r2SCAN meta-GGA gives Heusler Ni2MnSn in Fm-3m, no. 225 a formation energy from the elements of -0.2 eV atom⁻¹. In the lab, it shows a formation enthalpy of -118.8 kJ/mol (298 K, direct reaction calorimetry).
r2SCAN+rVV10 gives Sc2MoO6 in P4_2/mnm, no. 136 a bulk modulus of 201 GPa.
r2SCAN meta-GGA gives HfNbAs in Pnma, no. 62 a net spin moment of 0.0 μB per atom.
r2SCAN meta-GGA gives Co2AlSi2 in P-3m1, no. 164 a volume of 12 Å3/atom.
HSE06 hybrid DFT gives zinc-blende BeTe (temperature: 300) a BTE-calculated κ_latt in the direction of easiest heat flow at 300 K (DFT-HSE06) of 87.10 W m-1 K-1, a κ_L,avg (300 K, isotopically pure, BTE, HSE06) of 189.05 W m-1 K-1, a four-phonon scattering fraction for heat-carrying phonons at 300 K (BTE, HSE06) of 10.4 %, a phonon mean free path at which the normalized cumulative κ_L reaches 0.5 (BTE with HSE06, T = 300 K) of 185.9 nm, an a-axis lattice thermal conductivity at 300 K (BTE, HSE06) of 87.10 W m-1 K-1 and a HSE06-BTE κ_l ∥ b at 300 K of 87.10 W m-1 K-1.
r2SCAN, harmonic predicts that BiBO3 in P21/c has a r2SCAN-calculated lowest optical vibrational frequency at Γ (minus sign for imaginary modes) of 56 cm⁻¹, a highest optical phonon frequency at the Gamma point calculated with r2SCAN without LO/TO splitting of 1271 cm⁻¹, a lowest cell-doubling phonon frequency (r2SCAN, negative if imaginary) of 39 cm⁻¹, a r2SCAN most negative phonon frequency (0 if no imaginary modes) of 0 cm⁻¹, a highest frequency in the r²SCAN phonon dispersion of 1355 cm⁻¹ and a first moment of the normalized r2SCAN phonon density of states of 472 cm⁻¹.
r2SCAN+rVV10 predicts that CdIn4Sb4Se in R3m has a net spin moment of 0.0 μB per atom.
r2SCAN+rVV10, harmonic gives Th2BI2 in R-3m a lowest cell-doubling phonon frequency (r2SCAN, negative if imaginary) of 12 cm⁻¹, a highest optical phonon frequency at the Gamma point calculated with r2SCAN without LO/TO splitting of 409 cm⁻¹, a r2SCAN-calculated lowest optical vibrational frequency at Γ (minus sign for imaginary modes) of 58 cm⁻¹, a first moment of the normalized r2SCAN phonon density of states of 142 cm⁻¹, a DFT-r2SCAN zero point energy of 26.4 meV/atom and a r2SCAN ratio of the top to the bottom of the first phonon gap (1 if gapless) of 1.89.
phonons alone in r2SCAN, at 300 K predicts that PdAl4Si in R-3m, no. 166 has an electron mean free path λ at 300 K (r2SCAN, with any SOC correction) of 9.6 nm and a phonon-limited electrical resistivity at 300 K of 14.62 micro-ohm cm.
Meep, on PBEsol predicts that La2InN in Cmcm, no. 63 (gap: HSE06, wavelength: 193, period: 100, width: 30, height: 150) has a wire-grid polarizer extinction ratio at 193 nm of 13.8 dB and a wire-grid transmission for the passed polarisation at 193 nm of 25 %.
an optimally tuned hybrid (PBE-based) predicts that ZnInGaO4 in R3m, no. 160 has a tuned fraction of short-range exact exchange of 25.8 % and a spread of the Wannier function used for tuning of 1.00 Å².
r2SCAN meta-GGA gives TmCo2Ga3 in Cmcm a calculated density of 9.01 g/cc, an energy above the convex hull of competing phases of 45 meV/atom and a N(E_F) of 0.48 per eV per atom.